First-principles data

1. Ti7MnGe4 (C2/m): PET-OMat-S (machine-learned potential) elastic Debye temperature 411.4 K
2. CsRbLi4I6 (C2/m): TPSS (remark: doubtful: it includes the strain energy of another functional's geometry) formation energy -1.43 eV per atom
3. LaScIn4 (P6/mmm): SOGGA11 lowest optical phonon at the zone centre (negative if imaginary) 32.07 cm⁻¹
4. Ba3Zr2SnO9 (P-3m1): r2SCAN electron effective mass 0.85 electron masses
5. Ba2Pb2As2O (I4/mmm): SOGGA density of states within about 0.2 eV of the Fermi level 0.164 states/eV per atom
6. Ni3S (Cmcm): HSE06 density of states within about 0.2 eV of the Fermi level 0.304 states/eV per atom
7. GaAl4PSb4 (R3m), +3% biaxial strain in the (0001) plane: r2SCAN+SOC volume 28.7 Å³ per atom
8. GeS2 (Fdd2), -0.8% uniaxial strain along [010]: PBEsol longest distance from S to its first shell of neighbours 2.234 Å, mean transverse strain 0.095 %
9. W2VMoC4 (R3m): BEEF-vdW volume 10.2 Å³ per atom
10. MgVO3 (Cmcm), +1.6% biaxial strain in the (100) plane, other dimensions held: HISS (remark: without LO-TO splitting) highest zone-center phonon 1020 cm⁻¹
11. ZrPdNiGe (F-43m): r2SCAN density 8.916 g/cm³, mean distance to the nearest neighbour 2.710 Å, lattice constant a 6.258 Å, mean distance from the Ge site to its 8 nearest neighbours 2.710 Å
12. BaSrAgBi (F-43m): GAM volume 38.3 Å³ per atom
13. Ba3Ga2O6 (I4/mmm): r2SCAN hole mass (harmonic mean over directions) 1.203 m_e
14. α-cristobalite SiO2, +1% biaxial strain in the (001) plane, other dimensions held: r2SCAN theoretical smallest direct gap 6.276 eV; vs experiment: unstrained SiO2 (P42/mnm): optical gap 8.75 eV (single crystal, 290 K, optical absorption threshold)
15. Mo2Al3 (P4/m): r2SCAN density 6.001 g/cm³, mean distance to the nearest neighbour 2.580 Å, lattice constant a 6.439 Å, lattice constant c 3.642 Å, mean distance from the Mo site to its 12 nearest neighbours 2.806 Å
16. CsAgPbF6 (P312): PBEsol (remark: without LO-TO splitting) highest zone-center phonon 463 cm⁻¹
17. ordered Sc0.75Al0.25N (Pm-3m), +3% biaxial strain in the (001) plane: HSE06 volume 11.2 Å³ per atom
18. Mg3Al2O6 (R3m): AK13 mean electronic relative permittivity 2.718, long-wavelength refractive index (mean over directions) 1.649, birefringence (extraordinary less ordinary index) -0.030
19. Li2PbGeS3Se (Cm): PBEsol theoretical band gap 1.83 eV
20. AsSCl (P63mc): PET-MAD-S 1.6+D3(BJ) (machine-learned potential) volume 22.3 Å³ per atom
21. BaPdLiGa (R3m), on the lattice of BaPdCuGa: HSE06 density of states within about 0.2 eV of the Fermi level 0.681 states/eV per atom, mean Fermi velocity 3.758 10⁵ m/s
22. TiFeIrIn (F-43m): SCAN formation energy -0.43 eV per atom
23. SiC (Cmmm), +2.25% shear strain between [010] and [100]: r2SCAN+D3(BJ) energy relative to the unstrained cell 0.301 meV/atom, shear stress 0.325 GPa
24. Cu2CdSiSe2Te2 (C2): HISS+SOC electron effective mass 0.15 electron masses